First-principles data

[r²SCAN+rVV10] Ca2MnPd3As4 in P-4m2, Cd_Ca, substitution level 1/8 (remark: doubtful): total spin moment per cell = 15.21 Bohr magnetons
[r²SCAN] C54 RuAl2, C_Al, substitution level 1/32: substitution energy E_sub = 4.62 eV
[HSE] LaSc2O4 in Fd-3m, O_i (q = 0), 56-atom host supercell, chemical potentials taken from the elemental phases (remark: doubtful: it includes the strain energy of another functional's geometry): formation enthalpy = -8.06 eV
[r²SCAN] ScAgSe2 in P-3m1, Ti_Sc, substitution level 1/9: total spin moment per cell = 0.999 Bohr magnetons, maximum spin magnetic moment on a single atom = 0.833 Bohr magnetons
[HSE06+D3(BJ)] TaSn3S8 in C2/m, Cl_S (site 3 of 4), substitution level 1/24: DOS near E_F (about ±0.4 eV) = 0.139 states/eV per atom
[optB86b-vdW] Pt2GeSn in Pmmn, Vac_Pt (q = 0), periodic cell with 32 atoms: DOS near E_F (about ±0.4 eV) = 0.403 states/eV per atom
[HSE] VPt4Pd2 in C2/m, neutral vanadium antisite on the palladium site, periodic cell with 28 atoms: DOS near E_F (about ±0.4 eV) = 0.699 states/eV per atom
[GGA-PBEsol] Zr3GaN2 in P63/mmc, P substituting for N, 1 in 12: substitution energy E_sub = 2.41 eV
[HSE] yuanjiangite (AuSn), Pd_Au, substitution level 1/16: substitution energy E_sub = -1.03 eV
[RS-DDH] CdZn3S4 in R3m, Vac_S (q = 0) (site 1 of 4), periodic cell with 32 atoms: calculated width of the largest electronic gap close to E_F = 2.632 eV, calculated ε(lowest unoccupied) − ε(highest occupied) = 2.632 eV; vs expt.: Cd0.25Zn0.75S (alloy, P63mc): band gap 3.2 eV (film, optical absorption)
[PET-OMat-S (machine-learned potential)] Hf2ZrNi in Pnma: G_H = 32.03 GPa, E_VRH = 87.30 GPa, isotropic Poisson ratio (VRH) = 0.363, longitudinal sound velocity v_l (polycrystalline) = 3.729 km/s, transverse elastic wave velocity in the polycrystal = 1.731 km/s, Debye temperature (elastic) = 215.0 K
[vdW-DF3-opt1] RbPdF6 in R-3m: DOS near E_F (about ±0.2 eV) = 1.320 states/eV per atom
[optB86b-vdW] monoclinic zirconium oxide, Cd_Zr, substitution level 1/8 (remark: doubtful: it includes the strain energy of another functional's geometry): substitution energy E_sub = 11.05 eV
[GGA-PBEsol] Sc2GeN in R-3m, Vac_Ge (q = 0), 28-atom host supercell, chemical potentials taken from the elemental phases: formation enthalpy = 2.07 eV
[PBEsol+D3(BJ)] LuPb2 in I4/mmm: calculated bandgap = 0.00 eV
[HSE] LaAu4ZnAl2 in R-3m, Ga_Zn, substitution level 1/4: substitution energy E_sub = 0.35 eV
[LDA] stannite Cu2ZnSiTe4 in I-42m, Ge_Zn, substitution level 1/4: calculated ε(lowest unoccupied) − ε(highest occupied) = 0.000 eV
[PET-OMat-S (machine-learned potential)] CaYPt4Sn2 in P-6m2, Vac_Pt (q = 0) (next to 1 Ca, 4 Pt, 3 Sn and 3 Y), 32-atom host supercell, chemical potentials taken from the elemental phases: formation enthalpy = 1.47 eV
[r²SCAN+SOC] Ag3Ga2 in R-3, (10-11) surface, 12.0 Å film (remark: doubtful): DOS near E_F (about ±0.2 eV) = 0.285 states/eV per atom
[GGA-PBEsol] Cu3TaSe2Te2 in Cmm2, Zn_Cu (site 2 of 2), substitution level 1/12: substitution energy E_sub = 0.81 eV
[r²SCAN] GaAl4B3P8 in Cm: cell length a = 12.70 Å, lattice constant b = 7.266 Å, length of lattice vector c = 6.261 Å
[HISS] MoNiB2 in P21/m, neutral C interstitial, 32-atom cell: DOS near E_F (about ±0.4 eV) = 0.211 states/eV per atom
[GGA-PBEsol] BaIrGa6 in P4/mmm, Vac_Ga (q = 0) (next to 5 Ga), periodic cell with 32 atoms: DOS near E_F (about ±0.4 eV) = 0.441 states/eV per atom
[mBEEF] Ti4CrAlN2 in P-6m2, Cr_Al (q = 0), periodic cell with 32 atoms: DOS near E_F (about ±0.4 eV) = 0.561 states/eV per atom, spin polarisation in the vicinity of the Fermi level = 14.01 %, maximum spin magnetic moment on a single atom = 3.386 Bohr magnetons
[vdW-DF-C09] Zr4Ti4CuAg3 in Cm: DOS near E_F (about ±0.4 eV) = 0.878 states/eV per atom
[r²SCAN] CaCu2Al in R-3m, (10-10) slab, slab thickness = 12.1 Å: DOS near E_F (about ±0.2 eV) = 0.456 states/eV per atom
[HSE] LaYAl2 in P4/mmm, (1 1 0) slab, slab thickness = 20.6 Å: work function φ = 3.04 eV
[TM] V2Cu5Ni in P-4m2 (remark: doubtful: it includes the strain energy of another functional's geometry): mixing enthalpy with respect to I4/mmm VNi3 and I4/mmm VCu3 = 16.15 meV/atom
[EV93] CeRh2Ge2 in I4/mmm, (1 0 0) slab, slab thickness = 4.1 Å (remark: doubtful): magnetization M = 0.11 μB/atom
[HSE] Cd3HgS2Te2 in R3m, Cl substituting for S (next to 4 Cd), 1 in 8: calculated width of the largest electronic gap close to E_F = 0.372 eV, calculated ε(lowest unoccupied) − ε(highest occupied) = 0.000 eV
[r²SCAN] CaRuFeSi2 in I-4m2, Cu_Fe, substitution level 1/5 (remark: doubtful: the average over energy may be far from the value at the Fermi level itself, and can even change the other way): DOS near E_F (about ±0.4 eV) = 0.576 states/eV per atom
[GGA-PBEsol] TaSiP in P4/nmm, (1 0 0) slab, slab thickness = 10.2 Å: DOS near E_F (about ±0.2 eV) = 0.331 states/eV per atom